First-principles data

Compound  Symmetry  lab value  Functional  Remark  Result
chalcopyrite magnesium silicon phosphide  I-42d  -  r2SCAN+rVV10  -  stiffness matrix element C44 56.19 GPa; Poisson's ratio (Voigt–Reuss–Hill average) 0.301; polycrystalline longitudinal elastic wave velocity vl 7.516 km s⁻¹; vt (polycrystal) 4.013 km s⁻¹; Debye temperature from elastic constants 485.9 K
SnSi5C6  P3m1  -  SevenNet-l3i5+D3(BJ) (machine-learned potential)  -  stiffness matrix element C44 96.68 GPa; Poisson's ratio (Voigt–Reuss–Hill average) 0.275; estimated Vickers hardness (empirical correlation) 17.15 GPa
hexagonal AgCo2Cu  P-6m2  -  MACE-MPA-0 (machine-learned potential)  -  stiffness matrix element C44 40.45 GPa; Poisson's ratio (Voigt–Reuss–Hill average) 0.339
ZrTiNO  R3m  -  SevenNet-0 (machine-learned potential)  -  stiffness matrix element C44 83.08 GPa; Poisson's ratio (Voigt–Reuss–Hill average) 0.364
tetragonal CoFe2Pd  P4/mmm  -  EAM (force field)  -  stiffness matrix element C44 98.42 GPa
rhombohedral GeSb2Se4  R3m  -  DFT (LDA)  -  stiffness matrix element C44 40.54 GPa; Poisson's ratio (Voigt–Reuss–Hill average) 0.232
rhombohedral As3Ca4In4Sb  R3m  -  PET-OMAD-S (machine-learned potential)  -  stiffness matrix element C44 39.48 GPa; highest phonon frequency at q = 0 for the cell used in the calculation 210.5 cm^-1; energy of mixing ΔE_mix (reference states: CaInSb and CaInAs, both in space group R3m) 8.506 meV atom⁻¹; Poisson's ratio (Voigt–Reuss–Hill average) 0.218; polycrystalline longitudinal elastic wave velocity vl 4.154 km s⁻¹; vt (polycrystal) 2.493 km s⁻¹
rhombohedral MgO6Si2Zn  R3  -  MACE-MPA-0 (machine-learned potential)  -  stiffness matrix element C44 55.93 GPa; highest phonon frequency at q = 0 for the cell used in the calculation 749.5 cm^-1; Poisson's ratio (Voigt–Reuss–Hill average) 0.285; polycrystalline longitudinal elastic wave velocity vl 8.253 km s⁻¹; vt (polycrystal) 4.524 km s⁻¹; Debye temperature from elastic constants 717.1 K
tetragonal NbTaTe8  P422  -  DFT-PBE  doubtful  stiffness matrix element C44 12.90 GPa; Poisson's ratio (Voigt–Reuss–Hill average) 0.251; polycrystalline longitudinal elastic wave velocity vl 2.884 km s⁻¹; vt (polycrystal) 1.664 km s⁻¹; Debye temperature from elastic constants 175.9 K
HgZnSSe  R3m  -  MACE-MPA-0 (machine-learned potential)  -  stiffness matrix element C44 16.06 GPa; Poisson's ratio (Voigt–Reuss–Hill average) 0.337; polycrystalline longitudinal elastic wave velocity vl 3.555 km s⁻¹; vt (polycrystal) 1.762 km s⁻¹; Debye temperature from elastic constants 200.5 K
rhombohedral Cd2MgTe5Zn2  R3m  -  PET-OMat-S+D3(BJ) (machine-learned potential)  -  stiffness matrix element C44 12.32 GPa; Poisson's ratio (Voigt–Reuss–Hill average) 0.347; polycrystalline longitudinal elastic wave velocity vl 3.393 km s⁻¹; vt (polycrystal) 1.643 km s⁻¹; Debye temperature from elastic constants 173.7 K
hexagonal Ga2SSe  P-6m2  -  PBE+D3(BJ)  -  stiffness matrix element C44 11.21 GPa; Poisson's ratio (Voigt–Reuss–Hill average) 0.239
trigonal Bi3Ga2In  P3m1  -  MACE-MPA-0 (machine-learned potential)  -  stiffness matrix element C44 10.84 GPa
rhombohedral Ga2In2PSb3  R3m  -  PET-OMat-S (machine-learned potential)  -  stiffness matrix element C44 20.76 GPa
PtCuAl3  P3m1  -  EAM (force field)  doubtful: it relaxed to a cell whose proportions differ from the given one's by over 8%  stiffness matrix element C44 21.77 GPa; Poisson's ratio (Voigt–Reuss–Hill average) 0.431; polycrystalline longitudinal elastic wave velocity vl 3.818 km s⁻¹; vt (polycrystal) 1.329 km s⁻¹; Debye temperature from elastic constants 179.3 K
rhombohedral AlGaInO6Sc  R3  -  MACE-MPA-0 (machine-learned potential)  -  stiffness matrix element C44 74.73 GPa; highest phonon frequency at q = 0 for the cell used in the calculation 640.2 cm^-1; energy of mixing ΔE_mix (reference states: In2AlGaO6 and Sc2AlGaO6, both in space group R3) 8.933 meV atom⁻¹; Poisson's ratio (Voigt–Reuss–Hill average) 0.290; polycrystalline longitudinal elastic wave velocity vl 7.115 km s⁻¹; vt (polycrystal) 3.868 km s⁻¹
rhombohedral AlInO3  R3c  -  MACE-MPA-0+D3(BJ) (machine-learned potential)  -  stiffness matrix element C44 91.22 GPa
tetragonal Ge2LaNbO8  I-4m2  -  DFT-r2SCAN  -  stiffness matrix element C44 49.81 GPa; Poisson's ratio (Voigt–Reuss–Hill average) 0.341; polycrystalline longitudinal elastic wave velocity vl 6.906 km s⁻¹; vt (polycrystal) 3.391 km s⁻¹; Debye temperature from elastic constants 485.4 K
rhombohedral germanium diiodide  R-3m  -  rVV10  -  stiffness matrix element C44 5.75 GPa; Poisson's ratio (Voigt–Reuss–Hill average) 0.300
cubic lanthanum ferrite  Pm-3m  LaFeO3 (orthorhombic perovskite, Pnma): ordered moment 4.6 μB (for Fe)  DFT (LDA)  -  stiffness matrix element C44 96.46 GPa; maximum local spin moment 2.068 μ_B; Poisson's ratio (Voigt–Reuss–Hill average) 0.303; polycrystalline longitudinal elastic wave velocity vl 6.812 km s⁻¹; vt (polycrystal) 3.619 km s⁻¹; Debye temperature from elastic constants 547.3 K
rhombohedral Cd4HgS5  R3m  -  Stillinger-Weber (force field)  -  stiffness matrix element C44 34.49 GPa; Poisson's ratio (Voigt–Reuss–Hill average) 0.249; polycrystalline longitudinal elastic wave velocity vl 4.564 km s⁻¹; vt (polycrystal) 2.637 km s⁻¹; Debye temperature from elastic constants 298.5 K
tetragonal FeMnNi2  P4/mmm  -  MEAM (force field)  doubtful: it relaxed to a cell whose proportions differ from the given one's by over 8%  stiffness matrix element C44 73.41 GPa; Poisson's ratio (Voigt–Reuss–Hill average) 0.327; polycrystalline longitudinal elastic wave velocity vl 5.622 km s⁻¹; vt (polycrystal) 2.853 km s⁻¹; Debye temperature from elastic constants 420.6 K
tetragonal AlBrN2Sn  I-4m2  -  PET-OMAD-S (machine-learned potential)  -  stiffness matrix element C44 61.09 GPa; Poisson's ratio (Voigt–Reuss–Hill average) 0.281; polycrystalline longitudinal elastic wave velocity vl 6.043 km s⁻¹; vt (polycrystal) 3.334 km s⁻¹; Debye temperature from elastic constants 443.4 K
SnSi5C3Ge3  P3m1  -  SevenNet-l3i5 (machine-learned potential)  -  stiffness matrix element C44 31.76 GPa
BiSbRuFeO6  R3  -  MACE-MPA-0 (machine-learned potential)  -  stiffness matrix element C44 35.48 GPa; highest phonon frequency at q = 0 for the cell used in the calculation 559.0 cm^-1; energy of mixing ΔE_mix (reference states: Bi2RuFeO6 and Sb2RuFeO6, both in space group R3) -3.980 meV atom⁻¹
trigonal Al2Bi2O7Rb2  P-3m1  -  SevenNet-0 (machine-learned potential)  -  stiffness matrix element C44 5.22 GPa; highest phonon frequency at q = 0 for the cell used in the calculation 869.5 cm^-1; Poisson's ratio (Voigt–Reuss–Hill average) 0.336
SnZnSe2  R3m  -  PET-MAD-S 1.6+D3(BJ) (machine-learned potential)  -  stiffness matrix element C44 10.81 GPa; Poisson's ratio (Voigt–Reuss–Hill average) 0.249
CuAu-ordered InGaSb2  P-4m2  -  DFT-PBEsol  doubtful  stiffness matrix element C44 30.08 GPa; Poisson's ratio (Voigt–Reuss–Hill average) 0.320; polycrystalline longitudinal elastic wave velocity vl 3.582 km s⁻¹; vt (polycrystal) 1.842 km s⁻¹; Debye temperature from elastic constants 194.4 K
trigonal Al2NP  P3m1  -  PET-OMAD-S (machine-learned potential)  -  stiffness matrix element C44 35.25 GPa
trigonal K2O7Pb2Si2  P-3  -  MACE-MPA-0 (machine-learned potential)  -  stiffness matrix element C44 12.96 GPa; Poisson's ratio (Voigt–Reuss–Hill average) 0.280; polycrystalline longitudinal elastic wave velocity vl 3.790 km s⁻¹; vt (polycrystal) 2.095 km s⁻¹; Debye temperature from elastic constants 268.0 K
Ta2NbV3N6  P-6  -  PET-OMat-S (machine-learned potential)  -  stiffness matrix element C44 170.6 GPa; highest phonon frequency at q = 0 for the cell used in the calculation 705.6 cm^-1; energy of mixing ΔE_mix (reference states: TaVN2 and NbVN2, both in space group P-6) 3.480 meV atom⁻¹
rhombohedral Al4Ir2NiRu  R-3m  -  PET-OMat-S (machine-learned potential)  -  stiffness matrix element C44 72.44 GPa